First-principles data

Sc2InAlN4 [P2/m], -3% biaxial strain in the (010) plane by PBE (remark: doubtful) => reciprocal of the direction-averaged inverse hole effective mass 0.676 m₀
RuCo2Cu [Cm] by PBE => shortest Cu–neighbor distance in the first coordination shell 2.538 Å, d_max from Cu to its first coordination shell 2.645 Å
RbNbF3 [Pm-3m], at 12 GPa by PBE => volume 15 Å³/atom
Co2OTe [P3m1] by r²SCAN => magnetic moment per atom 1.0 Bohr magnetons per atom
AuAlCr4S8 [F-43m], no spin by HSE06 => calculated minimum direct energy gap 2.038 eV
HgInGaTe4 [I-4], +0.75% biaxial strain in the (001) plane by HSE06@PBE => calculated energy gap 1.2 eV
WN [F-43m] by rSCAN => calculated energy gap 0.0 eV
TaNbO5 [I4mm] by PBE => ΔEf -2.7 eV per atom
NiO [Fm-3m], -1.5% biaxial strain in the (001) plane by TPSS (remark: not the ground state) => magnetic moment per atom 1.0 Bohr magnetons per atom
SrMnPb2 [P4/nmm] by PBE => near-Fermi-level density of states (DOS, window half-width ≈ 0.2 eV) 0.705 states/eV per atom, highest spin moment of any atom 3.467 Bohr magnetons
NiAs-type CrTe [P63/mmc], +1% uniaxial strain along [11-20] by HSE06 => magnetic moment per atom 2.0 Bohr magnetons per atom; vs experiment: unstrained CrTe (P63/mmc): saturation moment per atom = 1.2 μB
Ru2PtNi [P4/mmm] by RPBE => near-Fermi-level density of states (DOS, window half-width ≈ 0.2 eV) 1.796 states/eV per atom, average Fermi velocity 2.832 10⁵ m/s, GH 121.0 GPa, Young's modulus (Voigt–Reuss–Hill average) 313.4 GPa, second-order elastic constant C11 392.0 GPa, second-order elastic constant C12 179.7 GPa
NbZrCN [P4/mmm], -0.5% uniaxial strain along [100] by MACE-MPA-0 (machine-learned potential) => strain energy 0.335 meV atom⁻¹, stress along the uniaxial loading direction (positive for tension) -1.828 GPa
calcite-type ScBO3 [R-3c], +2.4% shear strain between [0001] and [1-100] by PBEsol (remark: doubtful: differences from other cells or methods may come from unequal k-meshes, smearings or other settings) => frequency of the lowest Γ-point optical mode (negative values denote imaginary frequencies) 169.7 cm-1
demicheleite-(Br) (BiSBr), +3% biaxial strain in the (100) plane by PBE+D3(BJ) => volume 28 Å³/atom; vs experiment: unstrained BiSBr (Pnma): volume = 26.00 Å³/atom (diffraction)
MoCr2Si6 [C222] by PBE => calculated energy gap 0.3 eV
GaAlNAs [P3m1], +1.2% uniaxial strain along [11-20] by PBEsol => near-Fermi-level density of states (DOS, window half-width ≈ 0.2 eV) 0.097 states/eV per atom, strain energy 0.736 meV atom⁻¹, stress along the uniaxial loading direction (positive for tension) 1.394 GPa
half-Heusler MgAuSn, at 3 GPa by PET-MAD-S 1.6 (machine-learned potential) (remark: without LO-TO splitting) => highest-frequency Γ mode without LO–TO splitting 230 cm-1
InVC2 [R3m] by PBEsol => calculated minimum direct energy gap 1.186 eV
Co3Bi2S2 [C2/m] by PBEsol => calculated energy gap 0.0 eV
wurtzite SiC, started as wurtzite by GFN1-xTB (tight binding) => calculated minimum direct energy gap 4.218 eV; vs experiment: SiC (cubic, F-43m): smallest direct gap = 6.0 eV (300 K)
TaW2ReS8 [P2/m] by LDA => near-Fermi-level density of states (DOS, window half-width ≈ 0.4 eV) 0.517 states/eV per atom
Mo3ReS8 [Pmm2] by GFN1-xTB (tight binding) (remark: doubtful: it relaxed to a cell whose proportions differ from the given one's by over 8%) => volume 18 Å³/atom
Sn2CO6 [C222] by MACE-MPA-0 (machine-learned potential) (remark: doubtful: it relaxed to a cell whose proportions differ from the given one's by over 8%) => ΔEf -1.2 eV per atom
CdMgC2S6 [R-3] by PET-OMat-S (machine-learned potential) (remark: without LO-TO splitting) => highest-frequency Γ mode without LO–TO splitting 877 cm-1
HfZr2TiO8 [P-42m], +1.5% uniaxial strain along [001] by PBEsol => strain energy 2.177 meV atom⁻¹, stress along the uniaxial loading direction (positive for tension) 4.450 GPa
TiN, on the lattice of VN by PBEsol => near-Fermi-level density of states (DOS, window half-width ≈ 0.2 eV) 0.359 states/eV per atom, average Fermi velocity 7.975 10⁵ m/s, GH 255.5 GPa, Young's modulus (Voigt–Reuss–Hill average) 642.9 GPa, second-order elastic constant C11 975.2 GPa, second-order elastic constant C12 176.8 GPa; vs experiment: unstrained TiN (Fm-3m): Young's modulus = 350 GPa; unstrained TiN (cubic, Fm-3m): shear modulus = 192 GPa, C11 = 625 GPa, C12 = 165 GPa
HfTiSi2O8 [Pm] by PET-MAD-S 1.6 (machine-learned potential) => volume 10 Å³/atom
alpha-Li3N by LDA (remark: without LO-TO splitting) => highest-frequency Γ mode without LO–TO splitting 712 cm-1
Fe3SeTe2 [P4mm] by LDA => near-Fermi-level density of states (DOS, window half-width ≈ 0.4 eV) 0.853 states/eV per atom, spin polarization near the Fermi level -7.34 %, highest spin moment of any atom 2.074 Bohr magnetons
BaCaCu2O4 [Amm2], at 8 GPa by WC => calculated energy gap 0.0 eV
ordered Sn0.2Si0.8 [R3m], +1.5% biaxial strain in the (0001) plane by MACE-MPA-0 (machine-learned potential) => strain energy 4.642 meV atom⁻¹, direction-averaged in-plane stress σip (positive for tension) 2.101 GPa